First-principles data

Compound & Symmetry & System & Functional & Mean atomic volume [Å3/atom] & measured \\
\hline
PbCu₂Dy & No. 225 & - & MACE-MPA-0 (machine-learned potential) & 19.5 & - \\
Ca2CdO3 & P-3m1 & - & DFT-PBEsol & 13.4 & - \\
orthorhombic Y$_4$SiGeTe$_2$ & Cmmm & - & DFT (r2SCAN) & 27.4 & - \\
rhombohedral Si$_3$Ge$_5$ & R3m & - & MACE-MPA-0 (machine-learned potential) & 22.2 & - \\
monoclinic Mg$_2$SnGe$_2$O$_8$ & C2/m & - & SevenNet-0 (machine-learned potential) & 11.3 & - \\
tetragonal Fe$_3$Ni$_5$ & P4/mmm & under 3 GPa pressure & DFT (r2SCAN) & 10.8 & - \\
Ta2MnPt9 & P4/mmm & - & SevenNet-l3i5 (machine-learned potential) & 15.9 & - \\
cubic V$_3$Ag & Pm$\bar{3}$m & - & DFT (r2SCAN) & 14.3 & - \\
Cu2ScAlSe4 & Aem2 & - & PET-OMAD-S (machine-learned potential) & 22.4 & - \\
tetragonal Cu$_2$GePbP$_4$ & I$\bar{4}$ & - & DFT-PBEsol & 20.1 & - \\
orthorhombic Sc$_4$P$_2$SbAsO$_{16}$ & Immm & +1.2% [010] uniaxial strain & DFT-PBEsol & 10.5 & - \\
triclinic C$_5$H$_3$BrN$_2$O$_2$ & P1 & under 4 GPa pressure & r²SCAN+D3(BJ) & 9.9 & - \\
TiTa4Mo & F-43m & - & TPSS & 18.3 & - \\
trigonal MgLaNi$_2$As$_2$ & P$\bar{3}$m1 & - & DFT (r2SCAN) & 17.3 & - \\
monoclinic AgGaSO & Pc & ordering with P1 symmetry, 50% of pairs unlike & SevenNet-0 (machine-learned potential) & 17.7 & - \\
C4H6O2S2 & P-1 & at 4.5 GPa & rVV10 & 8.9 & C4H6O2S2 (P-1) at ambient pressure: volume = 10.92 Å³/atom (153 K, diffraction) \\
tetragonal RuIrNi$_4$Al$_2$C & P4/mmm & +1.2% [110] uniaxial strain & DFT-PBEsol & 11.6 & - \\
tetragonal Mn$_2$Cu$_2$N & P4/mmm & - & DFT (r2SCAN) & 12.0 & - \\
L12 Pd$_3$Sn & - & - & PET-OMAD-S (machine-learned potential) & 15.7 & volume = 15.61 Å³/atom (diffraction) \\
rhombohedral Mg$_4$Pd$_3$Au & R$\bar{3}$m & - & DFT-PBEsol & 16.0 & - \\
Ti5RuFe4 & P4/mmm & - & DFT (r2SCAN) & 13.1 & - \\
triclinic C$_8$H$_9$NOS & P$\bar{1}$ & under 1.5 GPa pressure & rVV10 & 8.9 & C8H9NOS (P-1) at ambient pressure: volume = 10.35 Å³/atom (223 K, diffraction) \\
Ca2Ir4ZnGa3 & P-4m2 & - & DFT (r2SCAN) & 18.0 & - \\
monoclinic Pt$_{16}$BiSb & C2/m & - & GFN1-xTB (tight binding) & 17.0 & - \\
orthorhombic HCdOF & Pmn2$_1$ & - & DFT-PBEsol & 11.4 & - \\
Cu8Al & I4/mmm & - & MACE-MPA-0 (machine-learned potential) & 12.2 & - \\
Hg₄SSeTe₂ & Fmm2 & - & DFT-PBEsol & 30.8 & - \\
trigonal SnGe$_4$Si$_7$ & P3m1 & ε$_{biax}$ = +1.5% in the (0001) plane & PET-OMat-S (machine-learned potential) & 23.1 & - \\
tetragonal LaRhTl$_4$Si$_2$ & P4/mmm & - & DFT (LDA) & 22.5 & - \\
monoclinic MgGaSiN$_3$ & Cc & - & DFT (r2SCAN) & 10.9 & - \\
tetragonal Ti$_4$O$_5$ & I4/m & ε$_{biax}$ = +2% in the (100) plane & DFT-PBEsol & 10.1 & - \\
perovskite strontium ferrate(IV) & - & - & DFT (r2SCAN) & 11.3 & - \\